Measurements on MnP (Pnma) find a density of 5.71 g/cm³. We ran GGA-PBE on MnP (P6_3/mmc, no. 194) and found that its density is 5.467 g/cm³, its mean distance to the nearest neighbour is 2.355 Å, its lattice constant a is 3.371 Å, its lattice constant c is 5.302 Å and its mean distance from the P site to its 6 nearest neighbours is 2.355 Å. We ran GGA-PBEsol on Ni3Au4 (Cm, no. 8) (spins alternating (010) planes) (remark: doubtful: a label or description may not fit the structure that was computed) and found that its density is 16.11 g/cm³ and its mean distance to the nearest neighbour is 2.550 Å. When Co5AuSn2 (Amm2, no. 38) is calculated with GGA-PBEsol, the density is 11.36 g/cm³, the mean distance to the nearest neighbour is 2.527 Å, the lattice constant a is 4.245 Å, the lattice constant b is 5.559 Å, the lattice constant c is 9.035 Å and the mean distance from the Co site to its 12 nearest neighbours is 2.659 Å. We ran GGA-PBE on Pb3HfTi2O9 (P4mm, no. 99) and found that its density is 8.164 g/cm³, its mean distance to the nearest neighbour is 2.035 Å, its lattice constant a is 3.924 Å and its mean distance from the Hf site to its 5 nearest neighbours is 2.028 Å. In experiments on SiC (4H, P63mc), the density is 3.208 g/cm³ (288 K). When rock-salt SiC (Fm-3m, no. 225) is calculated with GGA-PBE, the density is 3.965 g/cm³, the mean distance to the nearest neighbour is 2.033 Å, the lattice constant a is 4.065 Å and the shortest distance from Si to another atom is 2.033 Å. As measured, InSb (P63mc) has a = 4.571, c = 7.522 Å (nanostructure, X-ray diffraction). As measured, InSb (cubic, F-43m) has a density of 5.775 g/cm³ (300 K). We ran LDA on wurtzite InSb (P63mc) and found that its density is 5.879 g/cm³, its mean distance to the nearest neighbour is 2.787 Å, its lattice constant a is 4.543 Å, its lattice constant c is 7.479 Å and its mean distance from the Sb site to its 4 nearest neighbours is 2.789 Å. In experiments on CoO (rock salt, Fm-3m), the density is 6.44 g/cm³ (303 K, X-ray density). When CoO (P4_2/mmc, no. 131) is calculated with GGA-PBEsol, the density is 6.772 g/cm³, the mean distance to the nearest neighbour is 1.854 Å, the lattice constant a is 2.674 Å, the lattice constant c is 5.140 Å and the mean distance from the Co site to its 4 nearest neighbours is 1.854 Å. We ran GGA-PBEsol on FePtPd6 (P4/mmm, no. 123) and found that its density is 12.85 g/cm³, its mean distance to the nearest neighbour is 2.696 Å, its lattice constant a is 3.860 Å, its lattice constant c is 7.715 Å and its mean distance from the Pd site to its 12 nearest neighbours is 2.729 Å. When BaSrZr2O6 (Fm-3m, no. 225) is calculated with GGA-PBE, the density is 5.631 g/cm³, the mean distance to the nearest neighbour is 2.275 Å, the lattice constant a is 8.405 Å and the mean distance from the Zr site to its 6 nearest neighbours is 2.101 Å. We ran GGA-PBEsol on Sc3InAlN5 (Cm, no. 8) and found that its density is 5.284 g/cm³, its mean distance to the nearest neighbour is 2.159 Å, its lattice constant a is 10.42 Å, its lattice constant b is 3.137 Å, its lattice constant c is 7.644 Å and its β of the conventional cell is 119.3 °. In experiments on AlPO4 (P3121), the density is 2.618 g/cm³ (berlinite, hexagonal, X-ray) and a = 4.92, c = 10.91 Å (berlinite). When alpha-AlPO4 is calculated with GGA-PBE, the density is 2.452 g/cm³, the mean distance to the nearest neighbour is 1.574 Å, the lattice constant a is 5.061 Å, the lattice constant c is 11.17 Å and the mean distance from the P site to its 4 nearest neighbours is 1.539 Å. When KInSe2 (I-42d, no. 122) is calculated with GGA-PBE, the density is 3.756 g/cm³, the mean distance to the nearest neighbour is 2.792 Å, the lattice constant a is 7.564 Å, the lattice constant c is 9.637 Å and the mean distance from the K site to its 4 nearest neighbours is 3.300 Å. As measured, TiO2 (tetragonal) has a density of 4.25 g/cm³ (theoretical (fully dense)). We ran GGA-PBEsol on TiO2 (Fd-3m) and found that its density is 1.826 g/cm³, its mean distance to the nearest neighbour is 1.806 Å, its lattice constant a is 8.344 Å and its shortest distance from Ti to another atom is 1.806 Å. When BaAg2PAs (I4mm, no. 107) is calculated with GGA-PBEsol, the density is 7.047 g/cm³, the mean distance to the nearest neighbour is 2.708 Å, the lattice constant a is 4.472 Å, the lattice constant c is 10.81 Å and the mean distance from the Ag site to its 4 nearest neighbours is 2.671 Å. We ran GGA-PBE on CsHg4As3 (P4/mmm) and found that its density is 8.226 g/cm³ and its mean distance to the nearest neighbour is 2.954 Å. When Ge3Si3Sb8 (Pm, no. 6) is calculated with GGA-PBEsol, the density is 4.742 g/cm³, the mean distance to the nearest neighbour is 2.652 Å, the lattice constant a is 10.86 Å, the lattice constant b is 4.368 Å, the lattice constant c is 10.87 Å and the β of the conventional cell is 120.0 °. Experimentally, GeS (amorphous) has a density of 3.31 g/cm³ (red-brown form, specific gravity). When GeS (R3m, no. 160) is calculated with GGA-PBE, the density is 4.142 g/cm³, the mean distance to the nearest neighbour is 2.554 Å, the lattice constant a is 3.809 Å and the mean distance from the S site to its 3 nearest neighbours is 2.554 Å. We ran GGA-PBEsol on Hf2NbTiSi4 (Pm) and found that its density is 8.034 g/cm³, its mean distance to the nearest neighbour is 2.521 Å, its lattice constant a is 5.109 Å, its lattice constant b is 3.704 Å, its lattice constant c is 6.665 Å and its β of the conventional cell is 90.04 °. Experiment gives unstrained GeO2 (phase not stated) a density of 4.228 g/cm³ (given as specific gravity). When ideal beta-cristobalite GeO2 (Fd-3m) (-1% biaxial strain in the (110) plane) is calculated with GGA-PBEsol, the density is 2.724 g/cm³, the mean distance to the nearest neighbour is 1.729 Å, the shortest distance from Ge to its first shell of neighbours is 1.727 Å, the longest distance from Ge to its first shell of neighbours is 1.733 Å and the strain normal to the (110) plane is 1.079 %. We ran rev-vdW-DF2 on ZnSn2GeO4 (Cm, no. 8) and found that its density is 5.999 g/cm³, its mean distance to the nearest neighbour is 2.020 Å, its lattice constant a is 4.988 Å, its lattice constant b is 4.518 Å, its lattice constant c is 10.98 Å and its β of the conventional cell is 100.6 °. When CdMg3S4 (P4mm, no. 99) is calculated with rev-vdW-DF2, the density is 2.483 g/cm³, the mean distance to the nearest neighbour is 2.496 Å, the lattice constant a is 7.017 Å, the lattice constant c is 4.259 Å and the mean distance from the Mg site to its 4 nearest neighbours is 2.488 Å. We ran GGA-PBE on Ca2CdZnO4 (Pm, no. 6) and found that its density is 4.143 g/cm³, its mean distance to the nearest neighbour is 2.123 Å, its lattice constant a is 5.624 Å, its lattice constant b is 3.654 Å, its lattice constant c is 6.280 Å and its β of the conventional cell is 90.03 °. When Hg4TeSe3 (P-43m, no. 215) (+3% biaxial strain in the (001) plane) is calculated with GGA-PBEsol, the density is 7.875 g/cm³, the mean distance to the nearest neighbour is 2.702 Å, the shortest distance from Se to its first shell of neighbours is 2.687 Å, the longest distance from Se to its first shell of neighbours is 2.693 Å and the strain normal to the (001) plane is -4.570 %. We ran GGA-PBE on MgHg3S3Se (R3m, no. 160) and found that its density is 6.190 g/cm³, its mean distance to the nearest neighbour is 2.564 Å, its lattice constant a is 4.243 Å, its lattice constant c is 41.36 Å and its mean distance from the Hg site to its 4 nearest neighbours is 2.624 Å. We ran GGA-PBE on Fe3Co2Pd (P4/mmm, no. 123) and found that its density is 8.757 g/cm³, its mean distance to the nearest neighbour is 2.499 Å, its lattice constant a is 2.772 Å, its lattice constant c is 9.669 Å and its mean distance from the Pd site to its 14 nearest neighbours is 2.813 Å. We ran r²SCAN+D3(BJ) on BiAlSb2Te6 (R3m) and found that its density is 6.501 g/cm³, its mean distance to the nearest neighbour is 2.967 Å, its lattice constant a is 4.224 Å, its lattice constant c is 61.74 Å and its mean distance from the Al site to its 6 nearest neighbours is 2.881 Å. When RuTaO4 (P2_1/c, no. 14) is calculated with GGA-PBEsol, the density is 9.517 g/cm³, the mean distance to the nearest neighbour is 2.012 Å, the lattice constant a is 4.929 Å, the lattice constant b is 4.936 Å, the lattice constant c is 4.964 Å and the β of the conventional cell is 90.80 °. When Na2PtCl6 (Fm-3m, no. 225) is calculated with GGA-PBEsol, the density is 3.530 g/cm³, the mean distance to the nearest neighbour is 2.540 Å, the lattice constant a is 9.487 Å and the mean distance from the Na site to its 12 nearest neighbours is 3.355 Å. We ran GGA-PBE on PtCu2 (I4/mmm, no. 139) and found that its density is 13.50 g/cm³, its mean distance to the nearest neighbour is 2.556 Å, its lattice constant a is 2.809 Å, its lattice constant c is 10.05 Å and its mean distance from the Cu site to its 12 nearest neighbours is 2.654 Å. When CaCoO2 (P4/mmm) is calculated with GGA-PBE, the density is 4.620 g/cm³, the mean distance to the nearest neighbour is 2.056 Å, the lattice constant a is 3.815 Å, the lattice constant c is 3.236 Å and the mean distance from the Co site to its 4 nearest neighbours is 1.907 Å. When In4GaAl2Sb7 (R3m, no. 160) is calculated with GGA-PBE, the density is 5.045 g/cm³, the mean distance to the nearest neighbour is 2.765 Å, the lattice constant a is 4.570 Å, the lattice constant c is 78.35 Å and the mean distance from the Sb site to its 4 nearest neighbours is 2.800 Å. We ran GGA-PBEsol on CoCu (R-3m) (at 10 GPa) and found that its density is 9.800 g/cm³, its mean distance to the nearest neighbour is 2.425 Å and its shortest distance from Cu to another atom is 2.425 Å.